DFT results

According to PBE0, trigonal BiTeI in P3m1 (geometry: r2SCAN-rVV10) has a calculated smallest direct gap of 2.29 eV. Experiment gives BiTeI (P-3m1) a band gap of 0.38 eV.
According to DFT-HSE06, monoclinic Bi7O5F11 in C2 (remark: it relaxed far from the starting structure) has an atomic volume of 15 Å^3/atom. As measured, Bi7O5F11 (C2) has a volume of 14.85 Å³/atom (293 K, diffraction).
According to r2SCAN+D3, alpha-Na2B4O7 in P-1 has a lattice parameter a of 6.481 Å, a b of 8.540 Å, a c of 10.385 Å, an α of 93.27 deg, a unit cell parameter beta of 94.95 deg and a lattice angle γ of 90.47 deg.
According to DFT (LDA), cubic IrSb3 in Im-3 has a formation energy per atom of -0.3 eV/atom. Experiment gives it a formation enthalpy of -182 kJ/mol (powder, high-temperature direct synthesis calorimetry).
According to RPBE, B1 SrS has an atomic volume of 29 Å^3/atom. When it is measured, the volume is 27.27 Å³/atom (diffraction).
According to HSE06+D3, EuIn2As2 in P63/mmc has an atomic volume of 27 Å^3/atom. In experiments on it, the volume is 27.42 Å³/atom (90 K, diffraction).
At the PBE+D3 level, antifluorite Mg2Ge in Fm-3m shows an electronic contribution to the dielectric constant of 15.8. Experiment gives it an electronic permittivity of 13.9.
According to optB86b-vdW, ScAlO3 perovskite has a formation energy per atom of -3.5 eV/atom.
At the DFT-r2SCAN level, monoclinic TaCl5 in C2/m shows a calculated band gap Eg of 3.1 eV.
According to DFT-r2SCAN, cubic ErPdBi in F-43m has a bulk modulus B0 of 91 GPa.
At the r2SCAN+U level, Co3Al2Si3O12 garnet shows a formation energy per atom of -2.6 eV/atom.
At the DFT-HSE06 level, monoclinic KPb2Cl5 in P21/c (remark: it relaxed far from the starting structure; the highest polar mode's) shows a TO phonon wavenumber at the Brillouin zone centre of 214 1/cm.